Computed values

crystal, space group, case, functional, remark, result, lab value
perovskite zinc metagermanate, Pnma, -, r²SCAN+D3(BJ), -, harmonic average of the effective mass of holes over crystal directions 3.300 mₑ; median energy of optical excitations 10.30 eV, -
Nb3WFe2, P4/mmm, spins alternating (110) planes, DFT-LDA, doubtful: it includes the strain energy of another functional's geometry, E − EFM (reference started ferromagnetic) -8.52 meV per Fe atom, -
trigonal FeAcNaH6, P3m1, -, DFT (PBEsol), doubtful, static k value 15.9, -
tetragonal TlAgNaPO4, I-4, -, DFT-LDA, doubtful: it includes the strain energy of another functional's geometry, formation enthalpy -1.73 eV atom⁻¹, -
beta-manganese dioxide, -, "(001) biaxial strain, ε = +1.5%", SCAN, -, largest single-site spin moment (m_max) 2.608 μB, "unstrained MnO2 (rutile, P42/mnm): ordered moment = 2.34 μB (for Mn, neutron scattering)"
cubic CuCoIrTi, F-43m, -, DFT (PBEsol), -, net spin moment 0.12 μ_B/atom, -
orthorhombic Hg3AuSr4, Pmm2, -, HSE12, -, V/N 33.5 Å³/atom, -
tetragonal Sc2ZnGeN4, I-42m, fixed ZnGa2GeN4 cell, DFT (PBEsol), -, C33 285.5 GPa; C44 21.55 GPa; Poisson's ratio (Hill) 0.450, -
rhombohedral V3TaO8, R-3, -, DFT (PBEsol), -, average DOS within approximately ±0.4 eV of the Fermi level 0.593 states/eV per atom; spin polarization near the Fermi level 97.41 %; Hill-averaged shear modulus GH 78.57 GPa; VRH Young's modulus 214.9 GPa; C11 411.1 GPa; C12 182.1 GPa, -
monoclinic Ni6PtPd3, Pm, ordered Pm structure with 54% unlike-atom pairs, HISS, -, net spin moment 0.74 μ_B/atom, -
TiRhCoGe, R3m, +0.8% biaxial strain in the (0001) plane, HSE06 hybrid DFT, -, largest single-site spin moment (m_max) 1.772 μB, -
monoclinic ordered InAs0.125P0.375Sb0.5, C2, -, r2SCAN meta-GGA, -, calculated direct band gap 0.304 eV, -